First-principles data

- ZnPt2La (P6_3/mmc, #194): GGA-PBEsol a-axis lattice constant 5.549 Å, lattice constant c 16.56 Å
- InPS4 (I-4, #82), Si incorporated on the P sublattice, 1 in 8: DFT-LDA a-axis lattice constant 5.485 Å, lattice constant c 8.996 Å, average bond length at the dopant site (4 nearest neighbors) 2.112 Å, relative change in volume per atom -0.133 %
- Al3PAs2 (P3m1, #156): DFT-LDA a-axis lattice constant 3.944 Å, lattice constant c 19.32 Å
- AgOsS3 (R3c, #161), Ru incorporated on the Os sublattice, 1 in 6: GGA-PBE a-axis lattice constant 6.284 Å, lattice constant c 15.98 Å, average bond length at the dopant site (6 nearest neighbors) 2.415 Å, relative change in volume per atom 0.087 %
- Cu4Cl3Br (P3m1, #156): GGA-PBEsol a-axis lattice constant 3.769 Å, lattice constant c 12.52 Å
- Zn6S5Se (P3m1, #156), Cl incorporated on the S sublattice (site 1 of 5), 5% Cl: GGA-PBE a-axis lattice constant 3.908 Å, lattice constant c 19.12 Å, average bond length at the dopant site (4 nearest neighbors) 2.597 Å, relative change in volume per atom 1.656 %
- KYF2I2 (R3m), Se substituting for I (6-fold site), 1 in 8: PBE+D3(BJ) a-axis lattice constant 4.108 Å, lattice constant c 33.12 Å, average bond length at the dopant site (6 nearest neighbors) 2.991 Å, relative change in volume per atom -1.018 %
- cinnabar HgTe (P3121), Sb substituting for Hg, 1 in 12: GGA-PBE a-axis lattice constant 4.663 Å, lattice constant c 10.68 Å, average bond length at the dopant site (2 nearest neighbors) 2.959 Å, relative change in volume per atom -1.980 %
- CaSb2 (P2_1/m, #11): GGA-PBE a-axis lattice constant 4.671 Å, b-axis length 4.296 Å, lattice constant c 8.857 Å, calculated density 5.478 g cm⁻³, ⟨d_NN⟩ 3.107 Å, conventional unit cell angle β 104.7 deg [lab value: a = 4.741, b = 4.182, c = 9.073 Å (monoclinic CaSb2 type, powder XRD, on the paper's own axes)]
- ZnMnSe2 (R3m, #160), Cr incorporated on the Mn sublattice (site 2 of 2), 25% Cr: GGA-PBE a-axis lattice constant 4.095 Å, lattice constant c 40.50 Å, average bond length at the dopant site (4 nearest neighbors) 2.532 Å, relative change in volume per atom -0.853 %
- ZrHfCN (R3m, #160): GGA-PBEsol a-axis lattice constant 3.240 Å, lattice constant c 15.89 Å
- SnSc3C (Pm-3m, #221): GGA-PBEsol a-axis lattice constant 4.484 Å [lab value: a = 4.516 Å (cubic antiperovskite)]